crystal & space group & system & experiment & theory & calculated band gap [eV] \\
\hline
ZnO & P4$_2$/mnm, #136 & uniaxial [001] strain of +1.6% & unstrained ZnO (wurtzite, P63mc): band gap 3.37 eV (bulk) & GW (G0W0@PBEsol) & 2.23 \\
ordered Ga$_{0.25}$Al$_{0.75}$N & P$\bar{4}$3m, #215 & biaxial ε$_∥$ = -0.75%, (001) plane & Ga0.25Al0.75N (alloy, wurtzite, P63mc): band gap 5.25 eV (film, 300 K, deep-UV photoluminescence) & r2SCAN & 3.96 \\
1T-ZrS$_2$ & P$\bar{3}$m1, #164 & - & band gap 1.68 eV (1T) & LDA & 0.74 \\
RbTl$_2$TaO$_4$ & Cm, #8 & - & - & TPSSh & 3.85 \\
Cs$_2$KCl$_3$ & P$\bar{3}$m1, #164 & - & - & evGW@r2SCAN & 8.56 \\
SiO$_2$ & R32, #155 & - & SiO2 (hexagonal, P3121): band gap 8.9 eV (direct) & OFR2 & 5.58 \\
AgSnGaF$_6$ & P312, #149 & - & - & HSE03 & 3.92 \\
MgAg$_2$SiSe$_4$ & I$\bar{4}$2m, #121 & uniaxial [001] strain of +3% & - & HSE06 & 1.71 \\
MgAg2SiTe4 & I-42m & -3% biaxial strain in the (100) plane, other dimensions held & - & SCAN & 0.98 \\
K2Au2Se3S & Amm2 & - & - & DSH & 2.06 \\
ordered Rb$_2$S$_{0.5}$Se$_{0.5}$ & P4/mmm, #123 & - & - & HSE06 & 2.79 \\
Au$_4$Al$_3$ & I4/mmm, #139 & - & - & HSE06 & 0.00 \\